{"formula": "trigonal Ti₆CN₅", "sg": "P3̄1m, trigonal", "xc": "r²SCAN", "volume per atom [Å3/atom]": 9.6}
{"formula": "hexagonal TaCu", "sg": "P6̄m2, hexagonal", "xc": "PBEsol", "volume per atom [Å3/atom]": 15.0}
{"formula": "trigonal Mg₂LaAs₂", "sg": "P3̄m1, trigonal", "xc": "M06-SX", "theoretical band gap [eV]": 0.00}
{"formula": "orthorhombic GeO₂", "sg": "Pna2₁, orthorhombic", "case": "[100] axis strained uniaxially by +1%", "xc": "PBEsol", "volume per atom [Å3/atom]": 15.7, "observed": "unstrained GeO2 (P42/mnm): volume = 9.20 Å³/atom (diffraction)"}
{"formula": "rhombohedral Na₇TaO₆", "sg": "R3, rhombohedral", "xc": "r²SCAN", "volume per atom [Å3/atom]": 12.9}
{"formula": "Ba2AuAl7", "sg": "P-4m2", "xc": "PBEsol", "formation energy from the elements [eV/atom]": -0.33}
{"formula": "tetragonal ordered Sc₀.₈₇₅Ga₀.₁₂₅N", "sg": "P4/mmm, tetragonal", "xc": "r²SCAN", "formation energy from the elements [eV/atom]": -1.92}
{"formula": "trigonal MgCd₂SeTe₂", "sg": "P3m1, trigonal", "xc": "MACE-MPA-0 (machine-learned potential)", "volume per atom [Å3/atom]": 33.6}